DFT results

Q: What does PBE+D3(BJ) give for monoclinic NbS$_2$Cl$_2$ (No. 12)?
A: The lattice constant a is 6.198 Å, the lattice constant b is 11.07 Å, the lattice constant c is 6.566 Å, the density is 3.597 g/cm³, the mean distance to the nearest neighbour is 2.327 Å and the β of the conventional cell is 110.9 °.
As measured, it has a = 6.278, b = 11.091, c = 6.693 Å (crystal structure determination, on the paper's own axes) and a density of 3.45 g/cm³ (monoclinic, X-ray density).

Task: estimate the DFT (PBEsol) result for a (110) thin film of BaS (barium monosulfide) (roughly 11 Å in thickness, outermost Ba sites occupied by Sr).
Answer: mean distance to the nearest neighbour 3.004 Å, height between the outermost atoms 8.661 Å and distance from a replaced site to the nearest atom of the rest of the film 2.899 Å

Q: What does HSE06+D3(BJ) give for the (11-20) rhombohedral AgBiAsI surface (No. 160) (8.3 Å thick film) (remark: doubtful: the cells may differ in a second way, such as a distortion that only some of them made, so their differences needn't come from the stated change)?
A: The electron affinity is 4.37 eV.

Task: estimate the HSE06@PBE result for B substituting for Ge in BaHgGeSe4 (Ama2) (1 in 4).
Answer: calculated widest gap near the Fermi level 1.158 eV, calculated gap between filled and empty levels 0.794 eV, net spin moment of the cell 1 μB and largest spin moment on one atom 0.189 μB
Measurements on undoped BaHgGeSe4 (Ama2) find a band gap of 2.49 eV (powder).